DFT results

We ran SevenNet-0 (machine-learned potential) on Ag2TiS3 (space group Cmc21) (remark: without LO-TO splitting) and found that its highest-frequency Γ mode without LO–TO splitting is 415 1/cm.
When As₃Cu₂PY₂Zn₂ (space group Cm, #8) (+2% isotropic strain within the (001) plane) is calculated with GAM (remark: without LO-TO splitting), the highest-frequency Γ mode without LO–TO splitting is 259 1/cm.
When Pb₂SSe₂Sn (space group P3̄m1, #164) (+2% isotropic strain within the (101̄0) plane) is calculated with PET-MAD-S 1.6 (machine-learned potential) (remark: without LO-TO splitting), the highest-frequency Γ mode without LO–TO splitting is 189 1/cm.
We ran DFT-r2SCAN on CdMgO₆Zn₄ (space group P3m1, #156) (remark: without LO-TO splitting) and found that its highest-frequency Γ mode without LO–TO splitting is 620 1/cm.
We ran BEEF-vdW on D022 Al₃Ta (under biaxial strain of +2% in the (001) plane, other dimensions fixed) (remark: without LO-TO splitting) and found that its highest-frequency Γ mode without LO–TO splitting is 323 1/cm.
We ran DFT-HSE06 on InGa4P2As3 (space group R3m) (+2.4% biaxial strain in the (0001) plane, other dimensions held) (remark: without LO-TO splitting) and found that its highest-frequency Γ mode without LO–TO splitting is 364 1/cm.
When La₂Rh (space group R3̄m, #166) (-2.4% isotropic strain within the (0001) plane) is calculated with PET-MAD-S 1.6 (machine-learned potential) (remark: without LO-TO splitting), the highest-frequency Γ mode without LO–TO splitting is 144 1/cm.
We ran DFT-r2SCAN on As₂CsCu₃K₂ (space group R3̄m, #166) (remark: without LO-TO splitting) and found that its highest-frequency Γ mode without LO–TO splitting is 289 1/cm.
We ran MACE-MPA-0 (machine-learned potential) on Ti2AlSb3 (space group P-4m2) (remark: without LO-TO splitting) and found that its highest-frequency Γ mode without LO–TO splitting is 277 1/cm.
When MgRhTi₂ (space group P4mm, #99) (6 GPa) is calculated with CHGNet 0.3.0 (machine-learned potential) (remark: doubtful: it relaxed to a cell whose proportions differ from the given one's by over 8%; without LO-TO splitting), the highest-frequency Γ mode without LO–TO splitting is 257 1/cm.
We ran DFT-r2SCAN on Al5N2P2Sb (space group R3m) (+1.5% uniaxial strain along [11-20]) (remark: without LO-TO splitting) and found that its highest-frequency Γ mode without LO–TO splitting is 724 1/cm.
We ran MACE-MPA-0 (machine-learned potential) on Ge₂MgSc (space group P4/mmm, #123) (remark: without LO-TO splitting) and found that its highest-frequency Γ mode without LO–TO splitting is 263 1/cm.
When Br₅IRb₂Zr (space group I4mm, #107) is calculated with PET-MAD-S 1.6 (machine-learned potential) (remark: without LO-TO splitting), the highest-frequency Γ mode without LO–TO splitting is 227 1/cm.
We ran DFT-PBEsol on Bi₂S₃ (space group R3̄c, #167) (remark: without LO-TO splitting) and found that its highest-frequency Γ mode without LO–TO splitting is 284 1/cm.
We ran PET-OMat-S (machine-learned potential) on La₃S₂Te (space group P3̄m1, #164) (remark: without LO-TO splitting) and found that its highest-frequency Γ mode without LO–TO splitting is 249 1/cm.
When Ca₂Ga₂S₅ (space group P3̄m1, #164) is calculated with BEEF-vdW (remark: without LO-TO splitting), the highest-frequency Γ mode without LO–TO splitting is 447 1/cm.
We ran MACE-MPA-0 (machine-learned potential) on SrAuSb (space group P-6m2) (remark: without LO-TO splitting) and found that its highest-frequency Γ mode without LO–TO splitting is 144 1/cm.
We ran SOGGA11 on Fr₂I₆InY (space group Fm3̄m, #225) (remark: without LO-TO splitting) and found that its highest-frequency Γ mode without LO–TO splitting is 138 1/cm.
When AlBCu₂S₄ (space group I4̄, #82) (under biaxial strain of +1.6% in the (001) plane, other dimensions fixed) is calculated with HISS (remark: without LO-TO splitting), the highest-frequency Γ mode without LO–TO splitting is 643 1/cm.
We ran DFT-PBEsol on Hf5In (space group P4/mmm) (remark: without LO-TO splitting) and found that its highest-frequency Γ mode without LO–TO splitting is 147 1/cm.
We ran DFT-PBEsol on Ge₃Si (space group P4̄m2, #115) (8 GPa) (remark: without LO-TO splitting) and found that its highest-frequency Γ mode without LO–TO splitting is 434 1/cm.
When Cs3RbNa2As2 (space group P3m1) (on the lattice of Cs3RbNa2P2) is calculated with DFT-HSE06 (remark: doubtful: it relaxed to a cell whose proportions differ from the given one's by over 8%; without LO-TO splitting), the highest-frequency Γ mode without LO–TO splitting is 180 1/cm.
When In3AlAs2Sb2 (space group P3m1) (+2% uniaxial strain along [0001], other dimensions held) is calculated with DFT-r2SCAN (remark: without LO-TO splitting), the highest-frequency Γ mode without LO–TO splitting is 326 1/cm.
When Cd₃Se₂Te₃Zn₂ (space group Imm2, #44) (-1% isotropic strain within the (010) plane) is calculated with DFT-PBEsol (remark: without LO-TO splitting), the highest-frequency Γ mode without LO–TO splitting is 197 1/cm.
When CaMn₂O₈ (space group P3̄m1, #164) is calculated with r2SCAN+D3(BJ) (remark: without LO-TO splitting), the highest-frequency Γ mode without LO–TO splitting is 1020 1/cm.
We ran DFT (LDA) on 2H-S₂Sn (space group P3̄m1, #164) (+0.8% isotropic strain within the (101̄0) plane) (remark: without LO-TO splitting) and found that its highest-frequency Γ mode without LO–TO splitting is 337 1/cm. Measurements on unstrained S2Sn (P-3m1) find a highest zone-centre phonon of 339 cm⁻¹ (single crystal, room-temperature far-infrared reflectivity).
We ran DFT-r2SCAN on Mg₂Pd₂Y (space group I4/mmm, #139) (at the lattice parameters of Mg₂YNi₂) (remark: without LO-TO splitting) and found that its highest-frequency Γ mode without LO–TO splitting is 375 1/cm.
When Br₄Cl₂HfNa₂ (space group C2/m, #12) (at the lattice parameters of In₂HfCl₂Br₄) is calculated with DFT-r2SCAN (remark: without LO-TO splitting), the highest-frequency Γ mode without LO–TO splitting is 285 1/cm.
We ran DFT-r2SCAN on MgTiPd2 (space group Fm-3m) (on the lattice of MgHfPd2) (remark: without LO-TO splitting) and found that its highest-frequency Γ mode without LO–TO splitting is 254 1/cm.
We ran HSE06+D3(BJ) on S₃TeZr₂ (space group P3m1, #156) (at the lattice parameters of Pt₂S₃Te) (remark: doubtful: it relaxed to a cell whose proportions differ from the given one's by over 8%; without LO-TO splitting) and found that its highest-frequency Γ mode without LO–TO splitting is 408 1/cm.
We ran DFT-r2SCAN on Ag₄STe₃Zr (space group Cm, #8) (remark: without LO-TO splitting) and found that its highest-frequency Γ mode without LO–TO splitting is 357 1/cm.
We ran rVV10 on WReS3Te (space group P3m1) (remark: without LO-TO splitting) and found that its highest-frequency Γ mode without LO–TO splitting is 405 1/cm.